Computed values

When AlNiF6 in R-3 is calculated with DFT (r2SCAN) (remark: doubtful: two programs disagree under PBEsol), the crystal density is 3.800 g/cc, the a-axis lattice constant is 4.863 Å and the cell length c is 12.78 Å.

When AuAl in P213 is calculated with DFT (r2SCAN), the crystal density is 11.24 g/cc, the avg. NN distance rNN is 2.606 Å, the a-axis lattice constant is 5.096 Å and the average Au-site bond length (13 nearest neighbors) is 2.944 Å. In experiments on AuAl (distorted MnP (B31) type, P21/m), the density is 11 g/cm³ (X-ray density, Guinier X-ray diffraction).

We ran DFT (r2SCAN) on tantalum nitride in P6_3/mmc and found that its crystal density is 15.06 g/cc, its avg. NN distance rNN is 2.231 Å, its a-axis lattice constant is 2.904 Å, its cell length c is 5.885 Å and its mean interatomic distance between tantalum and its 6 nearest neighbouring atoms is 2.231 Å. In the lab, TaN (P63/mmc) shows a = 3.048, c = 4.918 Å (diffraction). In the lab, TaN (hexagonal, P-62m) shows a density of 14.36 g/cm³ (theoretical (X-ray) density).

We ran r²SCAN+D3(BJ) on NbTe2H in R3m and found that its crystal density is 7.122 g/cc, its avg. NN distance rNN is 2.449 Å, its a-axis lattice constant is 3.583 Å, its cell length c is 21.96 Å and its average Te-site bond length (6 nearest neighbors) is 2.832 Å.

We ran DFT (PBEsol) on the indium antimonide In2Sb in C2/m and found that its crystal density is 7.375 g/cc, its avg. NN distance rNN is 3.182 Å, its a-axis lattice constant is 11.75 Å, its unit-cell edge length b is 3.959 Å, its cell length c is 7.147 Å and its conventional unit-cell parameter β is 107.8 degrees.

We ran DFT (r2SCAN) on the magnesium zinc tin oxide Mg3Zn3SnO8 in C2/m and found that its crystal density is 5.429 g/cc, its avg. NN distance rNN is 2.094 Å, its a-axis lattice constant is 8.567 Å, its unit-cell edge length b is 8.583 Å, its cell length c is 6.055 Å and its conventional unit-cell parameter β is 134.9 degrees.

When MgZnAsI in R-3m is calculated with HSE06+D3, the crystal density is 4.899 g/cc, the avg. NN distance rNN is 2.688 Å, the a-axis lattice constant is 4.073 Å, the cell length c is 41.28 Å and the average Mg-site bond length (6 nearest neighbors) is 2.861 Å.

When the tantalum vanadium boride TaVB4 in P6/mmm is calculated with DFT (r2SCAN), the crystal density is 8.986 g/cc, the avg. NN distance rNN is 1.962 Å, the a-axis lattice constant is 3.049 Å, the cell length c is 6.314 Å and the average Ta-site bond length (12 nearest neighbors) is 2.421 Å.

When Pb5Si2C in P3m1 is calculated with DFT (r2SCAN), the crystal density is 8.201 g/cc, the avg. NN distance rNN is 2.523 Å, the a-axis lattice constant is 3.604 Å, the cell length c is 19.87 Å and the average Pb-site bond length (4 nearest neighbors) is 3.089 Å.

When intermetallic Ti2VW in Fm-3m is calculated with DFT (r2SCAN), the crystal density is 8.621 g/cc, the avg. NN distance rNN is 2.745 Å, the a-axis lattice constant is 6.338 Å and the average Ti-site bond length (8 nearest neighbors) is 2.745 Å.

When the barium manganese arsenide BaMnAs in P4/nmm is calculated with DFT (PBEsol), the crystal density is 5.718 g/cc, the avg. NN distance rNN is 2.664 Å, the a-axis lattice constant is 3.891 Å, the cell length c is 10.25 Å and the average As-site bond length (4 nearest neighbors) is 2.402 Å.

We ran DFT (r2SCAN) on BaSiF in R-3m and found that its crystal density is 4.432 g/cc, its avg. NN distance rNN is 2.597 Å, its a-axis lattice constant is 4.174 Å, its cell length c is 27.48 Å and its mean first-shell distance at the Si site is 2.544 Å.